First-principles data

LaS2 [C2/m]
functional: MACE-MPA-0+D3(BJ) (machine-learned potential)
volume: 24.9 Å³/atom
expt.: LaS2 (Pnma): volume = 22.93 Å³/atom (diffraction)

orthorhombic ordered HgSe0.25Te0.75 [Amm2, #38]
functional: PBEsol
volume: 33.1 Å³/atom

tetragonal ScInBiO2 (scandium indium bismuth oxide) [I4mm, #107], +2.4% biaxial strain parallel to (001)
functional: r²SCAN
volume: 18.9 Å³/atom

W2AlC [P63/mmc], -2.25% biaxial strain in the (10-10) plane
functional: r2SCAN+D3(BJ)
volume: 12.7 Å³/atom